formula, space group, method, remark, calculated band gap [eV], observed
HgHfO3, R-3c, HSE06 hybrid DFT, -, 2.81, -
Rb2GeBr6, Fm-3m, HSE06 hybrid DFT, -, 1.59, -
Zr4NiGa, I422, r2SCAN meta-GGA, -, 0.00, -
Rb2NiPdF6, I4/mmm, r2SCAN+U, -, 1.24, -
Rb2ZrBr6, I4/m, r2SCAN+rVV10, -, 3.07, -
NaBiS2, R-3m, HSE06+D3, -, 2.14, "NaBiS2 (alloy, Fm-3m): band gap = 1.4 eV (nanostructure, optical absorption)"
Li2CdGeSe4, Pmn21, HSEsol, -, 2.47, Li2CdGeSe4 (orthorhombic): band gap = 2.5 eV
Tm3Al2, P42/mnm, r2SCAN meta-GGA, 4f levels left out, 0.00, -
TlCaI3, Cmcm, HSE06 hybrid DFT, -, 4.06, -
ScNi2P2, I4/mmm, r2SCAN meta-GGA, -, 0.00, -
Tl2CdGeTe4, I-42m, HSEsol, -, 0.60, -
PbLuO2Cl, P21/m, HSE06 hybrid DFT, -, 4.20, -
K2CaMgP2, Ibam, HSE06 hybrid DFT, -, 2.31, -
K2AgP, Cmcm, DD-RSH-CAM with spin-orbit coupling, -, 2.33, -
Li2GeSi, I-4, HSE06 hybrid DFT, -, 0.00, -
NaAl3Sb2Se2, P-4m2, HSE06 hybrid DFT, -, 1.51, -